DFT results

formula  space group  system  experimental value  functional  remark  result
HfTaAg  P4/nmm  Zr substituting for Ta, 1 in 8  -  DFT-HSE06  -  ΔE_sub 0.3 eV
tetragonal PbTiO3  P4mm  -  a = 3.904, c = 4.152 Å (tetragonal perovskite, 300 K)  DFT-r2SCAN  -  lattice constant a 3.842 angstrom; lattice constant c 4.487 angstrom
BaCdS₂  Pnma  thallium incorporated on the cadmium sublattice (TlCd), 1 in 8  -  DFT-PBEsol  -  lattice constant a 7.197 angstrom; lattice parameter b 4.171 angstrom; lattice constant c 13.86 angstrom; average nearest-neighbor distance at the 5-coordinate dopant site 2.820 angstrom; atomic volume change ΔΩ/Ω0 1.360 %
ScInSe2  R3m  -  -  SevenNet-0 (machine-learned potential)  without LO-TO splitting  top zone-centre optical mode 212 cm-1
Sc₂AsPO₈  Amm2  -  -  DFT-r2SCAN  -  density 3.645 g/cm3; average nearest-neighbor distance 1.682 angstrom; lattice constant a 6.702 angstrom; lattice parameter b 5.430 angstrom; lattice constant c 8.107 angstrom; average distance d_avg from P to the 4 nearest atoms 1.542 angstrom
Ta₂NbRu₃  P4/mmm  (110) facet, 8.6 Å film  -  DFT-r2SCAN  doubtful  near-Fermi-level density of states (DOS, window half-width ≈ 0.2 eV) 0.556 states/eV per atom
Au3AgSn2  Cmcm  (100) surface, 12.0 Å film  -  DFT-PBEsol  -  theoretical Eg 0.0 eV
Sc₂RuGeSi  C2/m  (010) facet, 4.0 Å film  -  DFT-PBEsol  -  work function Φ 4.1 eV
CaCuBi  P-62m  (10-10) surface, 6.2 Å film  -  HISS  doubtful: it includes the strain energy of another functional's geometry  surface formation energy 0.8 J m-2
BaIr₄Si₄  I4/m  (001) facet, 6.1 Å film  -  SevenNet-l3i5 (machine-learned potential)  -  surface formation energy 1.3 J m-2
TaMo2N3  P-31m  (10-10) surface, 12.9 Å film  -  DFT-r2SCAN  -  surface formation energy 2.7 J m-2
Si₃C  P-6m2  (11-20) facet, 6.8 Å film  -  DFT-r2SCAN  -  electron affinity χ 4.7 eV
Sc2FeS4  I41/amd  Co substituting for Fe, 1 in 4  -  DFT-r2SCAN  -  net magnetic moment of the simulation cell (spin only) 15 Bohr magnetons; highest spin moment of any atom 3.452 Bohr magnetons
BaSc₂S₃  P-3m1  -  -  DFT-r2SCAN  -  volume 21 Å³/atom
CaScSe2  P4/mmm  -  -  optPBE-vdW  -  near-Fermi-level density of states (DOS, window half-width ≈ 0.2 eV) 0.455 states/eV per atom; average vF 5.190 10⁵ m/s
HfSn₂SiO₈  Immm  (010) facet, 9.8 Å film  -  DFT-r2SCAN  -  valence band maximum below the vacuum level 6.8 eV
Nb₃Ag₂  I4/mmm  (110) facet, 9.5 Å film  -  vdW-DF3-opt1  -  near-Fermi-level density of states (DOS, window half-width ≈ 0.2 eV) 0.707 states/eV per atom
CrGa₄  R-3m  tungsten incorporated on the chromium sublattice (WCr), 1 in 5  -  r2SCAN+rVV10  -  near-Fermi-level density of states (DOS, window half-width ≈ 0.4 eV) 0.192 states/eV per atom
C40 CrSi2  P6222  Hf substituting for Cr, 1 in 9  -  DFT-r2SCAN  -  lattice constant a 4.456 angstrom; lattice constant c 6.333 angstrom; average nearest-neighbor distance at the 10-coordinate dopant site 2.603 angstrom; atomic volume change ΔΩ/Ω0 4.376 %
Ca₄PBr₅  C2/m  (010) facet, 4.2 Å film  -  r2SCAN+SOC  -  valence band maximum below the vacuum level 4.9 eV
GdPd₂Si  Pnma  (001) facet, 8.3 Å film  -  DFT-PBEsol  -  total magnetic moment per atom 1.8 μ_B/atom
MoRu₄Al₃  I4/mmm  neutral ruthenium on the molybdenum site (RuMo), 32-atom cell  -  r2SCAN+SOC  -  near-Fermi-level density of states (DOS, window half-width ≈ 0.4 eV) 0.537 states/eV per atom
ordered Cd₀.₄Zn₀.₆S  Cm  neutral sulfur vacancy defect (VS) (site 2 of 5), 30-atom cell  -  DFT-r2SCAN  -  mean outward NN displacement Δr around the defect -0.181 angstrom; greatest distance moved by any host atom 0.903 angstrom
RbCaSb  -  (100) film, about 11 Å thick, with Sr for the outermost Ca  -  DFT-r2SCAN  -  valence band maximum below the vacuum level 3.0 eV